Simulation summary

[r²SCAN] anti-CdCl2-type yttrium hypocarbide: volume = 23 Å³ per atom; vs expt.: volume = 22.71 Å³/atom (diffraction)
[PET-OMAD-S (machine-learned potential)] ordered Cs0.6Li0.4Cl [Imm2]: volume = 28 Å³ per atom
[optB86b-vdW+U] nickel(IV) oxide [P63mc]: volume = 10 Å³ per atom
[SevenNet-l3i5 (machine-learned potential)] intermetallic TaNbRu4Pt2 [I4/mmm]: volume = 15 Å³ per atom
[HSE] beryllium zinc telluride (BeZn2Te3) [P3m1], at 0.5 GPa: volume = 27 Å³ per atom
[GGA-PBEsol] potassium tantalum sulfide (K3TaS4) [I-43m]: volume = 28 Å³ per atom; vs expt.: K3TaS4 (Pnma): volume = 29.71 Å³/atom (293 K, diffraction)
[LDA] Al5AsN2P2 [Imm2]: volume = 16 Å³ per atom
[PET-OMat-S (machine-learned potential)] intermetallic CoPdNi2In [P3m1]: volume = 15 Å³ per atom
[HSE] intermetallic YRh2AlGa [Fmm2]: volume = 18 Å³ per atom
[r²SCAN] Y4CuZn [P4/mmm]: volume = 26 Å³ per atom
[GGA-PBEsol] C3HfN3Nb5 [P3m1]: volume = 11 Å³ per atom
[GGA-PBEsol] ordered In0.875Al0.125P [R3m]: volume = 25 Å³ per atom
[LDA] Hg2SeS [P1]: volume = 23 Å³ per atom
[BEEF-vdW] ordered Cd0.75Zn0.25Te [Amm2]: volume = 35 Å³ per atom
[rMS-RPBEl] W2Si [I4/mcm]: volume = 14 Å³ per atom
[r²SCAN] Br6Ge2KTl [R3]: volume = 36 Å³ per atom